Calculated properties

According to r2SCAN, MgCr2TaO6 (R3) (remark: doubtful: the run may have ended in a false, metastable or unconverged electronic or spin state) has a maximum spin magnetic moment on a single atom of 2.761 μ_B. According to HSE06, orthorhombic V4Nb2MoWSe16 (Amm2) has a maximum spin magnetic moment on a single atom of 1.357 μ_B. At the r2SCAN level, trigonal cadmium rhodium fluoride (CdRhF6) (P-31c) shows a maximum spin magnetic moment on a single atom of 0.743 μ_B. According to PBE, orthorhombic Hf8MnCo2Ni intermetallic (C222) has a maximum spin magnetic moment on a single atom of 0.000 μ_B. At the PBEsol level, an ultrathin sheet of chromium(III) oxychloride (CrOCl) (+0.5% uniaxial strain in its plane, at right angles to a shortest lattice vector) shows a maximum spin magnetic moment on a single atom of 2.397 μ_B, an energy difference ΔE with respect to the unstrained lattice of 0.267 meV atom⁻¹ and a uniaxial membrane stress (negative in compression) of 0.925 N/m. According to SOGGA, triclinic bismuth thallium iron oxide (BiTl2FeO6) (P1) (spins parallel) has a maximum spin magnetic moment on a single atom of 3.884 μ_B. According to r2SCAN, monoclinic Sr2CoB2O6 (C2/m) has a maximum spin magnetic moment on a single atom of 2.712 μ_B. At the LDA level, hexagonal cuprous chromite (CuCrO2) (P6_3/mmc) (+1.5% biaxial strain in the (0001) plane, other dimensions held) shows a maximum spin magnetic moment on a single atom of 2.648 μ_B. Experimentally, CuCrO2 (R-3m) has an ordered moment of 2.8 μB (for Cr, give or take 0.2, the largest moment of an elliptical helix, at 5 K, by neutron diffraction, on a single crystal). According to PBEsol, rutile vanadium dioxide (P4_2/mnm) (spins 90° spiral) has a maximum spin magnetic moment on a single atom of 0.679 μ_B, an E − E(FM start) of 47.25 meV per V atom and a density of states within about 0.4 eV of the Fermi energy of 0.731 states/eV per atom. At the PBEsol+U+SOC level, trigonal europium magnesium hydride (Eu2MgH6) (P-3m1) shows a maximum spin magnetic moment on a single atom of 6.695 μ_B and a maximum absolute site-resolved orbital moment m_orb of 0.029 μ_B. At the MS1 level, monoclinic lithium iron iodide (LiFeI4) (P2/m) (spins ferromagnetic) shows a maximum spin magnetic moment on a single atom of 3.796 μ_B. At the TASK level, rhombohedral CrGaB2O6 (R-3) (spins up-up-down) shows a maximum spin magnetic moment on a single atom of 3.055 μ_B.